(10-10) wurtzite gallium phosphide surface, 6.6 Å thick film by PBE+D3(BJ) -> theoretical E_gap 1.55 eV; vs experiment: GaP (P63mc): band gap 2.19 eV (nanostructure, film, 10 K, photoluminescence excitation)
lanthanum silver oxysulfide (LaAgOS) (space group P4/nmm), (100) surface plane, 8.2 Å thick film by r2SCAN -> IP 4.12 eV
(11-20) WZ indium phosphide surface, 4.2 Å thick film by PBE -> theoretical lowest direct bandgap 2.049 eV; vs experiment: InP (P63mc): band gap 1.42 eV (nanostructure, 300 K, photoluminescence)
LaAlO3 (space group Imma), Ge substituting for Al, 1 in 8 by PET-OMat-S (machine-learned potential) -> substitution energy E_sub 4.62 eV
(11-20) ordered AlP0.5As0.5 surface (space group P3m1), 7.9 Å thick film by PBEsol -> EA 3.99 eV
rutile tin dioxide, +2% biaxial strain in the (001) plane by PBEsol -> a-axis lattice constant 4.857 Å, c lattice constant 3.179 Å; vs experiment: unstrained SnO2 (tetragonal, P42/mnm): a = 4.737, c = 3.185 Å
ordered Mg0.5Zn0.5O (space group P4/mmm), magnesium-site indium (In_Mg), on 1 of 8 sublattice sites by PBEsol -> theoretical widest DOS gap near the Fermi level EF 1.173 eV, theoretical energy gap between occupied and unoccupied states 0.000 eV; vs experiment: Mg0.5Zn0.5O (alloy, P63mc): band gap 4.5 eV (film)
calcium fluoride (CaF2) (space group Pmc21), (010) surface plane, 8.3 Å thick film by HSE06@PBE -> EA 1.74 eV
Ge3SSeTe (space group Cm) by LDA (remark: doubtful: it includes the strain energy of another functional's geometry) -> formation energy per atom -0.24 eV per atom
Ti2NbVO8 (space group P1), titanium-site zirconium (Zr_Ti) (site 2 of 2), on 1 of 6 sublattice sites by LDA -> substitution energy E_sub -0.83 eV
NaO2 (space group Pnnm) by PBEsol -> mean density of states in a window of roughly ±0.2 eV centred on EF 1.107 states/eV per atom
Li6LaYBi4 (space group P2/m), neutral Y-on-Li antisite (site 3 of 4), 24-atom cell, from the pure elements by PW91 -> energy of formation 0.32 eV